First-principles data

compound & space group & expt. & functional & volume [Å³ per atom] \\
\hline
RbCeZnS3 & Cmcm & - & r2SCAN+rVV10 & 27.0 \\
MnP3O9 & Cc & MnP3O9 (Pccn): volume = 12.66 Å³/atom (diffraction) & r2SCAN+U & 12.5 \\
Ir2CrSi & I4/mmm & - & r²SCAN & 13.3 \\
triclinic NaPuSn2Cl8 & P-1 & - & r2SCAN+rVV10 & 28.5 \\
LaAgAl4Ge2 & R-3m & - & r²SCAN & 20.9 \\
C15H13FN2O & P21 & - & r2SCAN+rVV10 & 9.5 \\
Nb3MoSe8 & Pm & - & r2SCAN+rVV10 & 21.9 \\
monoclinic RbKGe2Br6 & C2/c & - & r2SCAN+rVV10 & 37.8 \\
Ni12AlB5 & Immm & - & r²SCAN & 9.1 \\
hexagonal YMgPt2P2 & P6_3/mmc & - & r²SCAN & 17.6 \\
CuZnGa & Pnma & - & r²SCAN & 14.9 \\
monoclinic NbMnP & P2_1/m & - & r²SCAN & 13.5 \\
PdVS2 & Ibam & - & r2SCAN+rVV10 & 19.2 \\
tetragonal Tl3Cu2Br4Cl2 & I4/mmm & - & r2SCAN+rVV10 & 28.4 \\
HfZrSb & Pnma & - & r²SCAN & 22.3 \\
C15H12Br2O3 & P-1 & - & r2SCAN+rVV10 & 10.7 \\
Sr2Mg6AgZn & R-3m & - & r²SCAN & 27.6 \\
BaMg4Ag & Pmma & - & r²SCAN & 27.8 \\
tetragonal K6Co2O5 & P4_2/mnm & volume = 19.91 Å³/atom (293 K, diffraction) & r2SCAN+U & 19.6 \\
tetragonal Y5Ag2In & I4/mcm & - & r²SCAN & 27.3 \\
orthorhombic Y2TiSnO7 & Imma & - & r²SCAN & 12.2 \\
rhombohedral RbV(SO4)2 & R-3 & - & r2SCAN+U & 14.0 \\
trigonal PbCdF6 & P-31c & - & r²SCAN & 15.5 \\
hexagonal MgRhZn6 & P6/mmm & - & r²SCAN & 14.8 \\